Computed values

Co4Pt3Pd in Cmmm; EAM (force field); bulk elastic modulus: 228 GPa
orthorhombic cadmium zinc oxide (CdZnO2) in #65; DFT-PBE; shear modulus (VRH average): 23.34 GPa; Young's modulus (Voigt–Reuss–Hill average): 64.99 GPa
cubic intermetallic ScFe2 in #227, tantalum at the scandium position, 1/8 substitution; DFT-PBEsol; density of states within about 0.4 eV of the Fermi energy: 0.848 states/eV per atom; spin polarization around the Fermi energy: 4.10 %; total magnetic moment per cell: 21.36 μ_B; maximum atom-resolved spin moment: 1.661 μ_B
intermetallic ScAg, (110)-oriented film, about 7 Å thick, with zinc in place of the outermost scandium; DFT-PBEsol; WF: 4.2 eV
triclinic SiGe in #1, neutral germanium-on-silicon antisite (site 2 of 6), Si-rich environment, 36 atoms per supercell; DFT-PBE; E_f: -0.1 eV
triclinic Si6C5Ge in #1, neutral carbon vacancy (site 1 of 5), 24 atoms per supercell; DFT-PBEsol; average nearest-neighbor outward relaxation at the defect site: -0.177 Å; largest displacement of a host atom: 0.808 Å
orthorhombic hafnium titanium niobium nitride (Hf2Ti2NbN5) in #44, neutral hafnium vacancy (site 1 of 2), 50 atoms per supercell; DFT-PBEsol; average nearest-neighbor outward relaxation at the defect site: 0.021 Å; largest displacement of a host atom: 0.125 Å
monoclinic calcium arsenide (CaAs3) in #12; DFT (r2SCAN); E_form: -0.7 eV per atom
orthorhombic intermetallic TaNbGa6(110) in #67, 9.2 Å thick; DFT-PBE; calculated energy band gap: 0.0 eV
orthorhombic Ga3AlN2As2 in #42; SevenNet-0 (machine-learned potential); mean atomic volume: 17 Å³/atom
SrCaF4 in R-3m, (11-20) surface, 5.9 Å film; DFT-PBEsol; E_vac − E_VBM: 6.4 eV
tetragonal intermetallic Ca2Au2Pb in #127; DFT (LDA); lattice parameter a: 7.833 Å; unit-cell parameter c: 3.803 Å; mass per unit volume: 9.699 g/cc; mean nearest-neighbor separation: 2.899 Å; minimum atomic pair distance r_min: 2.760 Å [measured: a = 8.038, c = 3.825 Å (293 K, diffraction)]